Computed values

| Compound | Symmetry | System | observed | Functional | Remark | Theoretical band gap [eV] |
|---|---|---|---|---|---|---|
| WMoN2 | P-6m2 | on the lattice of NbMoN2 | - | HSE06 | - | 0.00 |
| Ga5InAg | P4/mmm, tetragonal | - | - | HSE06 | - | 0.00 |
| AlGa2Mn5 | I4/mmm, tetragonal | - | - | rVV10 | not the ground state | 0.00 |
| RhCo7 | Fm-3m | - | - | r²SCAN | - | 0.00 |
| Pd6PTe2 | I4mm | - | - | HSE12 | - | 0.00 |
| Ag3TeSe4 | Imma, orthorhombic | - | - | PBEsol | - | 0.00 |
| MoSrSe4 | I41/amd, tetragonal | - | - | B3PW91 | - | 1.66 |
| chalcopyrite AlAgTe2 | - | - | band gap 2.27 eV | DD-r2SCANH | - | 2.27 |
| Ti4CuAl | P4/mmm | -1.5% biaxial strain in the (110) plane | - | PBEsol | - | 0.00 |
| PBr5 | P4/nmm, tetragonal | - | - | HSE06+D3(BJ) | - | 0.76 |
| delafossite CuGaO2 | R-3m | - | band gap 2.55 eV (powder, optical absorption) | B3LYP | - | 2.85 |
| MnPbLi2Cl6 | P-1, triclinic | collinear up-up-down state | - | PBEsol | - | 1.98 |
| NiOF3 | C2/m | - | - | r²SCAN | - | 0.00 |
| NbVAu8Ag2 | P4/mmm | - | - | LDA | - | 0.00 |
| PbP | R-3m, rhombohedral | - | - | LDA | - | 0.00 |
| Zn8S5Se2Te | P3m1 | +1.5% biaxial strain in the (0001) plane | - | HSE06 | - | 1.25 |
| KSbI4 | C2/m, monoclinic | biaxially strained by +1.5% in the (100) plane | - | rev-vdW-DF2 | - | 1.39 |
| Zn3Cd3S2Se4 | Cm, monoclinic | - | - | HSEsol | - | 1.89 |
| Nb2TiHfSe2Te6 | P1, triclinic | - | - | r2SCAN+D3(BJ) | - | 0.00 |
| AgAuS4 | P2/c, monoclinic | biaxially strained by +2% in the (001) plane | - | HSE06 | - | 1.25 |
| NpN2 | Fm-3m | - | - | HSE06 | - | 0.00 |
| PbTiSr2O6 | R-3, rhombohedral | - | - | HSE06 | - | 3.26 |
| PtPd2V3 | P4/mmm, tetragonal | uniaxially strained by +2.4% along [110] | - | GW (G0W0 from PBE) | - | 0.00 |
| Pd3SeS5 | R3, rhombohedral | - | - | HSE06+D3(BJ) | - | 0.00 |